{"formula": "tetragonal TlGaTe2", "sg": "I4/mcm, no. 140", "xc": "PBE0", "formation energy [eV atom⁻¹]": -0.48}
{"formula": "rutile ZnF2", "sg": "P4_2/mnm, no. 136", "xc": "B3LYP", "remark": "the highest of several in any direction", "LO phonon frequency at Γ [1/cm]": 483}
{"formula": "rock salt RbBr", "xc": "r²SCAN+D4", "B_0 [GPa]": 15, "lab value": "bulk modulus 13.8 GPa"}
{"formula": "α-Ca", "xc": "PET-OMat, Reuss's bound at 300 K, on a structure that the potential relaxed and DFT didn't", "B_0 [GPa]": 16, "lab value": "bulk modulus 17.2 GPa"}
{"formula": "ErVO4", "sg": "I41/amd", "xc": "optB88-vdW", "single-crystal elastic constant C33 [GPa]": 314, "single-crystal elastic constant C44 [GPa]": 47.5, "single-crystal elastic constant C66 [GPa]": 19.6, "lab value": "C33 313 GPa (Brillouin scattering), C44 50.1 GPa (Brillouin scattering), C66 17.7 GPa (Brillouin scattering)"}
{"formula": "orthorhombic LaRh", "sg": "Cmcm, no. 63", "xc": "r²SCAN+D3", "formation energy [eV atom⁻¹]": -0.76, "lab value": "formation enthalpy -113 kJ/mol (298 K, high temperature calorimetry)"}
{"formula": "CsCl-type ScAu", "xc": "LDA", "formation energy [eV atom⁻¹]": -0.86, "lab value": "formation enthalpy -152 kJ/mol"}
{"formula": "tetragonal HfAu2", "sg": "I4/mmm, no. 139", "xc": "HSE06", "formation energy [eV atom⁻¹]": -0.56}
{"formula": "tetragonal BaNd2CuO5", "sg": "P4/mbm, no. 127", "xc": "r²SCAN+U, with HSE06's ε∞", "static dielectric constant": 20.8, "lab value": "static permittivity 17.6 (ceramic, microwave frequency (GHz))"}
{"formula": "scheelite SrWO4", "sg": "I41/a", "xc": "HSEsol", "remark": "the highest of several in any direction", "LO phonon frequency at Γ [1/cm]": 932}
{"formula": "sphalerite-type CuF", "xc": "revPBE+D3", "volume [Å³/atom]": 14.2}
{"formula": "stibiocolumbite (NbSbO4)", "xc": "RPBE", "remark": "of the electrons alone, at long wavelengths", "n": 2.35, "birefringence": 0.0453, "lab value": "refractive index 2.419 (stibiocolumbite, at 589 nm, middle principal value, natural mineral, may contain Ta)"}
{"formula": "cubic ZnCo2O4", "sg": "Fd-3m, no. 227", "case": "DFT+U geometry obtained with the r2SCAN functional", "xc": "HISS", "theoretical direct gap E_g^dir [eV]": 5.20, "lab value": "ZnCo2O4 (Fd-3m): optical gap 2.26 eV (film, optical transmission)"}
{"formula": "orthorhombic CsPbBr3", "sg": "Pnma", "xc": "r2SCAN", "static dielectric constant": 21.3, "lab value": "static permittivity 20.5 (MHz dielectric measurement)"}
{"formula": "rhombohedral CrF3", "sg": "R-3c, no. 167", "xc": "rev-vdW-DF2", "formation energy [eV atom⁻¹]": -2.73, "lab value": "formation enthalpy -1173 kJ/mol (298 K)"}
{"formula": "AgIO3", "sg": "Pca21", "xc": "B3LYP", "theoretical band gap [eV]": 4.38, "lab value": "band gap 3.4 eV (approximate value)"}